GGA-PBE predicts that ScTaIn2As2 (F222) (+0.75% biaxial strain in the (001) plane) has a density of states within about 0.2 eV of the Fermi energy of 0.477 states/eV per atom.
GGA-PBE gives LaScBiAlO6 (R3) (-1.2% uniaxial strain along [1-100]) a unit-cell parameter a of 5.729 angstrom, a cell parameter along the c axis of 13.95 angstrom, a density of 6.427 g/cm3, an average nearest-neighbor distance of 2.043 angstrom, a shortest Sc nearest-neighbour distance of 2.102 angstrom and a maximum first-shell bond length around scandium of 2.227 angstrom.
Measurements on NaCl (Fm-3m) at ambient pressure find a volume of 21.99 Å³/atom (293 K, diffraction). PET-OMat-S (machine-learned potential) gives rock salt NaCl (pressurized to 3 GPa) a cell volume per atom of 21 Å^3/atom.
revPBE gives BaSr2TiMoO8 (R3m) a calculated electronic band gap of 2.8 eV.
GGA-PBEsol predicts that Zr2Al (I4/mcm) (under biaxial strain of -1% in the (001) plane) has a density of states within about 0.2 eV of the Fermi energy of 1.054 states/eV per atom, an elastic strain energy of 1.471 meV/atom and an average in-plane normal stress (+ tensile, − compressive) of -1.331 GPa.
GGA-PBE predicts that InCrO3 (R3c) has a formation energy of -1.7 eV atom⁻¹.
GGA-PBEsol gives MgLa2TiO6 (P21/c) a calculated electronic band gap of 3.2 eV.
Experimentally, LaSe (Fm-3m) has a volume of 27.82 Å³/atom (diffraction). WC gives rock salt LaSe (Fm-3m) a cell volume per atom of 27 Å^3/atom.